{"compound": "PbSnMgSe3", "space_group": "No. 5", "method": "HSEsol", "calculated electronic band gap [eV]": 0.69}
{"compound": "CaP3", "system": "(110) film, about 11 Å thick, with Sb for the outermost P", "method": "rMS-RPBEl", "calculated electronic band gap [eV]": 0.00}
{"compound": "Bi3InSe6", "space_group": "No. 36", "method": "DFT-HSE06", "calculated electronic band gap [eV]": 1.39, "lab value": "Bi1.5In0.5Se3 (alloy, R-3m): band gap 0.6 eV (film, optical)"}
{"compound": "Ti2V2C3N", "space_group": "No. 166", "system": "(11-20)-oriented surface, 5.9 Å film", "method": "DFT-HSE06", "calculated electronic band gap [eV]": 0.00}
{"compound": "Sr4Cu2Al3", "space_group": "C2/m", "system": "(010) surface, 6.0 Å film", "method": "DFT (LDA)", "calculated electronic band gap [eV]": 0.00}
{"compound": "La3AuZn2", "system": "(110)-oriented slab, about 8 Å thick, with Ag for the outermost Au", "method": "DFT-HSE06", "calculated electronic band gap [eV]": 0.00}
{"compound": "Fe2Co2Ni", "space_group": "No. 107", "system": "(110)-oriented surface, 6.9 Å film", "method": "DFT-PBEsol", "calculated electronic band gap [eV]": 0.00}
{"compound": "TiRu2Ge", "system": "(110)-oriented slab, about 8 Å thick, with Sn for the outermost Ge", "method": "DFT-HSE06", "calculated electronic band gap [eV]": 0.00}
{"compound": "Y2Ni2Sn", "system": "(010) film, about 11 Å thick, with Pt for the outermost Ni", "method": "DFT-HSE06", "calculated electronic band gap [eV]": 0.00}
{"compound": "InAlPSb", "space_group": "No. 160", "system": "(11-20)-oriented surface, 4.2 Å film", "method": "DFT-r2SCAN", "calculated electronic band gap [eV]": 1.96}
{"compound": "In2AlN3", "space_group": "No. 164", "method": "WC", "calculated electronic band gap [eV]": 1.15}
{"compound": "Y2Rh3Si", "space_group": "No. 194", "system": "(10-10)-oriented surface, 14.2 Å film", "method": "DFT-PBEsol", "calculated electronic band gap [eV]": 0.00}